Calculated properties

We ran r²SCAN0 on Er3Al5O12 garnet and found that its volume is 10.4 Å³/atom. When Er3Al5O12 (Ia-3d) is measured, the volume is 10.78 Å³/atom (293 K, diffraction).

We ran PBE on NaInSe2 in R-3m and found that its volume is 24.9 Å³/atom. As measured, it has a volume of 23.79 Å³/atom (diffraction).

We ran vdW-DF2 on Heusler Pd2ZrAl in Fm-3m and found that its volume is 18.0 Å³/atom.

When Th3N4 in R-3m is calculated with LAK, the volume is 17.5 Å³/atom. Experiment gives Th3N4 (R-3m) a volume of 16.94 Å³/atom (diffraction).

We ran AM05 on ZnSeO3 (zinc selenite) in Pbca and found that its volume is 13.9 Å³/atom. As measured, it has a volume of 13.40 Å³/atom (diffraction).

When tetragonal pentavanadium trisilicide is calculated with MACE-MPA-0 (a learned potential that was trained on PBE), at its own relaxed structure and not DFT's, the volume is 13.0 Å³/atom. Experiment gives it a volume of 13.21 Å³/atom (diffraction).

We ran PBEsol on cubic rubidium hexabromotellurate(IV) and found that its volume is 34.1 Å³/atom.

We ran OFR2 on β-beryllium diiodide and found that its volume is 33.1 Å³/atom. When BeI2 (I41/acd) is measured, the volume is 33.01 Å³/atom (diffraction).

When RbPSe6 in Pca21 is calculated with r²SCANh, the volume is 30.6 Å³/atom. As measured, RbPSe6 (Pca21) has a volume of 28.92 Å³/atom (293 K, diffraction).

When cubic silicon diphosphate in Pa-3 is calculated with revTPSS, the volume is 11.5 Å³/atom. In experiments on SiP2O7 (P21/c), the volume is 11.01 Å³/atom (diffraction).

When fluorite TbO2 in Fm-3m (4f electrons in the valence) is calculated with LDA, the volume is 11.7 Å³/atom. In the lab, it shows a volume of 11.85 Å³/atom (diffraction).

We ran PBE0 on Cs2AgVS4 in Fddd and found that its volume is 32.2 Å³/atom. As measured, it has a volume of 30.87 Å³/atom (diffraction).

We ran MS2 on rhombohedral samarium metal and found that its volume is 32.0 Å³/atom. Measurements on it find a volume of 33.12 Å³/atom (diffraction).

We ran HSE06 on chalcopyrite AgFeSe2 in I-42d and found that its volume is 24.6 Å³/atom.

When CeRhIn5 in P4/mmm is calculated with PBE, the volume is 24.0 Å³/atom.

We ran HSEsol on cubic Laves phase yttrium dialuminide and found that its volume is 19.9 Å³/atom.

When NiO in Fm-3m is calculated with rVV10, the volume is 9.4 Å³/atom. When it is measured, the volume is 9.12 Å³/atom (diffraction).

When indium(II) telluride-II is calculated with vdW-DF2, the volume is 35.6 Å³/atom. Experiment gives InTe (Fm-3m) a volume of 29.22 Å³/atom (diffraction).

We ran r²SCAN0 on cubic GeTe in Fm-3m and found that its volume is 26.3 Å³/atom. Experiment gives it a volume of 27.16 Å³/atom (diffraction).

We ran r²SCAN+D3 on LaCoGe3 in I4mm and found that its volume is 18.3 Å³/atom. As measured, LaCoGe3 (I4mm) has a volume of 18.67 Å³/atom (diffraction).

We ran PBE on hexagonal cupric selenide and found that its volume is 20.5 Å³/atom. Experimentally, CuSe (P63/mmc) has a volume of 19.31 Å³/atom (diffraction).

We ran RPBE on defect chalcopyrite zinc indium telluride and found that its volume is 37.4 Å³/atom.

We ran revTPSS on C14 ScOs2 and found that its volume is 16.3 Å³/atom.

We ran AM05 on Co3Sn2S2 in R-3m and found that its volume is 14.9 Å³/atom. Experimentally, it has a volume of 15.54 Å³/atom (diffraction).